Simulation summary

LiO₂Sb in P4mm, no. 99 by rev-vdW-DF2 → lattice parameter a 3.794 Å, calculated density 4.566 g/cm^3, mean nearest-neighbour distance 1.997 Å, shortest Sb nearest-neighbour distance 2.108 Å, maximum first-shell bond length around antimony 2.108 Å
γ-titanium monohydride in P4₂/mmc, no. 131 by r²SCAN → lattice parameter a 2.950 Å, length of lattice vector c 4.563 Å, calculated density 4.088 g/cm^3, mean nearest-neighbour distance 1.865 Å, shortest Ti nearest-neighbour distance 1.865 Å, maximum first-shell bond length around titanium 1.865 Å
CoCuNi₂ in C2/m, no. 12, +1% (001) biaxial strain by GGA-PBEsol → lattice parameter a 8.235 Å, lattice parameter b 2.475 Å, length of lattice vector c 4.270 Å, calculated density 9.302 g/cm^3, mean nearest-neighbour distance 2.452 Å, shortest Ni nearest-neighbour distance 2.441 Å
Pt₃Si₂Zn₃ in Pmmm, no. 47, at 8 GPa by GGA-PBEsol → lattice parameter a 3.937 Å, lattice parameter b 3.856 Å, length of lattice vector c 7.026 Å, calculated density 13.04 g/cm^3, mean nearest-neighbour distance 2.594 Å, average distance from the Pt site to its 12 nearest neighbors 2.667 Å
BiGeS₇Sb₃ in P3m1, no. 156, at 0.5 GPa by rVV10 → lattice parameter a 3.973 Å, length of lattice vector c 21.51 Å, calculated density 4.921 g/cm^3, mean nearest-neighbour distance 2.746 Å, shortest Sb nearest-neighbour distance 2.701 Å, maximum first-shell bond length around antimony 2.950 Å
SrAg4PbO4 in C2, +3% biaxial strain in the (010) plane by GGA-PBE → lattice parameter a 9.195 Å, lattice parameter b 8.572 Å, length of lattice vector c 6.604 Å, calculated density 6.791 g/cm^3, mean nearest-neighbour distance 2.155 Å, shortest Ag nearest-neighbour distance 2.096 Å
Ag₃Al₂Ni₃ in R3m, no. 160, at 20 GPa by GGA-PBEsol → lattice parameter a 4.097 Å, length of lattice vector c 20.25 Å, calculated density 9.368 g/cm^3, mean nearest-neighbour distance 2.442 Å, average distance from the Al site to its 14 nearest neighbors 2.684 Å
HfNbO₈V₂ in P2/m, no. 10 by DFT-LDA → lattice parameter a 4.611 Å, lattice parameter b 3.011 Å, length of lattice vector c 9.234 Å, calculated density 6.494 g/cm^3, mean nearest-neighbour distance 1.943 Å, conventional unit cell angle β 90.29 °
C₆Hf₃NbTa₂ in C2/m, no. 12, +1% (001) biaxial strain by GGA-PBE → lattice parameter a 16.89 Å, lattice parameter b 3.248 Å, length of lattice vector c 5.569 Å, calculated density 12.26 g/cm^3, mean nearest-neighbour distance 2.269 Å, shortest Hf nearest-neighbour distance 2.306 Å
NbO₆Sr₂Zr in Pmm2, no. 25, at 6 GPa by GGA-PBEsol → lattice parameter a 4.030 Å, lattice parameter b 8.078 Å, length of lattice vector c 4.031 Å, calculated density 5.762 g/cm^3, mean nearest-neighbour distance 2.165 Å, average distance from the Nb site to its 6 nearest neighbors 2.003 Å
CHf₄N₄Ti in R3m, no. 160 by GGA-PBEsol → lattice parameter a 3.165 Å, length of lattice vector c 38.48 Å, calculated density 12.38 g/cm^3, mean nearest-neighbour distance 2.220 Å, shortest Hf nearest-neighbour distance 2.217 Å, maximum first-shell bond length around hafnium 2.279 Å
Zn2SSe in P3m1, +2% biaxial strain in the (0001) plane by GGA-PBEsol → lattice parameter a 3.959 Å, length of lattice vector c 6.302 Å, calculated density 4.695 g/cm^3, mean nearest-neighbour distance 2.369 Å, shortest Zn nearest-neighbour distance 2.328 Å, maximum first-shell bond length around zinc 2.453 Å
thortveitite-type indium germanate in C2/m, no. 12, -1.5% (001) biaxial strain by GGA-PBEsol → lattice parameter a 6.558 Å, lattice parameter b 8.736 Å, length of lattice vector c 5.028 Å, calculated density 5.723 g/cm^3, mean nearest-neighbour distance 1.820 Å, shortest Ge nearest-neighbour distance 1.730 Å [expt.: In2Ge2O7 (C2/m): a = 6.647, b = 8.773, c = 4.918 Å (300 K, X-ray diffraction, on the paper's own axes)]
Cu₇In₄Pd in P3̄m1, no. 164 by GGA-PBEsol → lattice parameter a 4.346 Å, length of lattice vector c 10.83 Å, calculated density 9.472 g/cm^3, mean nearest-neighbour distance 2.613 Å, shortest Cu nearest-neighbour distance 2.582 Å, maximum first-shell bond length around copper 3.202 Å
Nb₃Sb in Pm3̄n, no. 223 by DFT-LDA → lattice parameter a 5.203 Å, calculated density 9.445 g/cm^3, mean nearest-neighbour distance 2.678 Å, shortest Nb nearest-neighbour distance 2.601 Å, maximum first-shell bond length around niobium 3.186 Å [expt.: a = 5.254 Å (50 K), density = 8.83 g/cm³ (β-W)]
AlCu in P3m1, no. 156 by GGA-PBE → lattice parameter a 2.789 Å, length of lattice vector c 12.41 Å, calculated density 5.393 g/cm^3, mean nearest-neighbour distance 2.578 Å [expt.: AlCu (η, C2/m): density = 5.31 g/cm³]
O₆PbSrTi₂ in P4mm, no. 99 by GGA-PBEsol → lattice parameter a 3.899 Å, length of lattice vector c 7.906 Å, calculated density 6.724 g/cm^3, mean nearest-neighbour distance 2.056 Å, shortest O nearest-neighbour distance 1.840 Å, maximum first-shell bond length around oxygen 2.106 Å
N₂TaV in P6̄m2, no. 187 by GGA-PBE → lattice parameter a 2.869 Å, length of lattice vector c 5.545 Å, calculated density 10.92 g/cm^3, mean nearest-neighbour distance 2.136 Å
O₆Pb₂SnTi in P4mm, no. 99, uniaxially strained by -1.2% along [001] by DFT-LDA → lattice parameter a 5.594 Å, length of lattice vector c 4.062 Å, calculated density 8.843 g/cm^3, mean nearest-neighbour distance 2.036 Å, shortest Ti nearest-neighbour distance 1.770 Å, maximum first-shell bond length around titanium 1.948 Å
Nb₃O₈W in Cmmm, no. 65, at 6 GPa by r²SCAN → lattice parameter a 6.947 Å, lattice parameter b 6.980 Å, length of lattice vector c 5.638 Å, calculated density 7.174 g/cm^3, mean nearest-neighbour distance 1.979 Å, shortest W nearest-neighbour distance 1.916 Å
HfMoN2 in P-3m1 by r²SCAN → lattice parameter a 2.958 Å, length of lattice vector c 5.754 Å, calculated density 11.52 g/cm^3, mean nearest-neighbour distance 2.229 Å, shortest N nearest-neighbour distance 2.225 Å, maximum first-shell bond length around nitrogen 2.241 Å
CoTe₂Zn in P3m1, no. 156, +0.75% (112̄0) biaxial strain by GGA-PBE → lattice parameter a 4.238 Å, length of lattice vector c 7.059 Å, calculated density 5.782 g/cm^3, mean nearest-neighbour distance 2.581 Å, shortest Zn nearest-neighbour distance 2.645 Å, maximum first-shell bond length around zinc 2.689 Å
C₃Ge₃Si₂ in P3m1, no. 156 by GGA-PBE → lattice parameter a 3.382 Å, length of lattice vector c 11.36 Å, calculated density 4.578 g/cm^3, mean nearest-neighbour distance 1.972 Å
Hf9W4Fe in P63/mmc by GGA-PBE → lattice parameter a 8.691 Å, length of lattice vector c 8.462 Å
AlInSb₂ in Cm, no. 8, +1% (100) biaxial strain by GGA-PBE → lattice parameter a 6.403 Å, lattice parameter b 5.803 Å, length of lattice vector c 6.470 Å, calculated density 6.092 g/cm^3, mean nearest-neighbour distance 2.859 Å, shortest In nearest-neighbour distance 2.976 Å
Si₄Ti₃Zr in Pmm2, no. 25, at 15 GPa by GGA-PBE → lattice parameter a 3.623 Å, lattice parameter b 7.548 Å, length of lattice vector c 4.099 Å, calculated density 5.143 g/cm^3, mean nearest-neighbour distance 2.593 Å, shortest Si nearest-neighbour distance 2.563 Å
HfN₂Zr in C2/m, no. 12, +2.4% (010) biaxial strain by GGA-PBEsol → lattice parameter a 10.86 Å, lattice parameter b 3.144 Å, length of lattice vector c 5.686 Å, calculated density 10.35 g/cm^3, mean nearest-neighbour distance 2.256 Å, shortest Zr nearest-neighbour distance 2.281 Å
InCrO3 in R3c, +1% biaxial strain in the (11-20) plane by GGA-PBE → lattice parameter a 5.336 Å, length of lattice vector c 14.01 Å, calculated density 6.252 g/cm^3, mean nearest-neighbour distance 2.025 Å, shortest Cr nearest-neighbour distance 1.991 Å, maximum first-shell bond length around chromium 2.082 Å
ReS₄W in P6̄m2, no. 187 by rev-vdW-DF2 → lattice parameter a 3.181 Å, length of lattice vector c 12.21 Å, calculated density 7.736 g/cm^3, mean nearest-neighbour distance 2.411 Å
Ga₂SeTe in P6̄m2, no. 187 by PBE+D3(BJ) → lattice parameter a 3.937 Å, length of lattice vector c 16.11 Å, calculated density 5.314 g/cm^3, mean nearest-neighbour distance 2.512 Å, shortest Ga nearest-neighbour distance 2.430 Å, maximum first-shell bond length around gallium 2.641 Å
SSe₇W₄ in P3m1, no. 156, +1% (0001) biaxial strain by PBE+D3(BJ) → lattice parameter a 3.292 Å, length of lattice vector c 25.30 Å, calculated density 9.232 g/cm^3, mean nearest-neighbour distance 2.519 Å, shortest S nearest-neighbour distance 2.430 Å, maximum first-shell bond length around sulfur 2.430 Å
GaInN₂ in Cm, no. 8, uniaxially strained by +3% along [100] by GGA-PBE → lattice parameter a 12.86 Å, lattice parameter b 3.371 Å, length of lattice vector c 5.921 Å, calculated density 6.293 g/cm^3, mean nearest-neighbour distance 2.031 Å, shortest In nearest-neighbour distance 2.141 Å